Simulation summary

At the PET-MAD-S 1.6 (machine-learned potential) level, YTaGe (No. 139) shows a cell volume per atom of 21 Å³ per atom.

According to r2SCAN meta-GGA, AlB2-type yttrium disilicide has a lattice parameter a of 4.079 Å, a unit-cell edge length c of 3.982 Å, a ρ_calc of 4.198 g cm⁻³ and a mean distance to the closest neighbouring atom of 2.598 Å. In experiments on it, a = 3.85, c = 4.14 Å (diffraction) and the density is 4.265 g/cm³ (hexagonal, X-ray).

At the optPBE-vdW level, Cu2In3Sn2 (No. 12) (remark: doubtful: it includes the strain energy of another functional's geometry) shows an E_form of 0.1 eV/atom.

According to MACE-MPA-0+D3(BJ) (machine-learned potential), CaSnBi2O8 (Imm2) has a K0 of 117 GPa.

According to r2SCAN meta-GGA, NiTl2F6 (No. 164) (with the lattice vectors of PdTl2F6) has a G_VRH of 6.18 GPa, an isotropic Young's modulus in the Voigt–Reuss–Hill (VRH) scheme of 16.70 GPa, an elastic stiffness constant C11 of 36.20 GPa, an elastic stiffness constant C12 of 20.63 GPa and an elastic stiffness constant C13 of 7.44 GPa.

According to HSE06 hybrid DFT, Al3PBi2 (No. 123) has a calculated energy gap of 0.0 eV.

According to PET-MAD-S 1.6 (machine-learned potential), LaAgSbF (No. 129) has a K0 of 74 GPa.

At the r2SCAN meta-GGA level, W2MoCo3 (Pmm2) (at 1.5 GPa) shows a longest center-to-vertex distance in the Mo coordination polyhedron of 2.921 Å and a relative volume variation of -0.522 %.

At the optB88-vdW level, CoSn2 (cobalt distannide) (No. 140) (uniaxial [001] strain of -2.25%, laterally clamped) shows a D(E) averaged from about 0.2 eV below to about 0.2 eV above EF of 0.541 states/eV per atom, a total energy per atom referenced to zero strain of 4.714 meV atom⁻¹ and an applied uniaxial stress (σ > 0 for tension) of -3.966 GPa.

According to BEEF-vdW, TaRuCo2 (P4/mmm) (+2.4% uniaxial strain along [100], other dimensions held) has a lowest zone-center optical phonon frequency (negative if imaginary) of 132.5 cm⁻¹.

At the evGW0@PBEsol level, AlSiTe3 (No. 12) shows a calculated energy gap of 1.7 eV.

At the r2SCAN meta-GGA level, Hf2CrAg (No. 123) shows a Debye temperature ΘD from the average sound velocity of 233.1 K.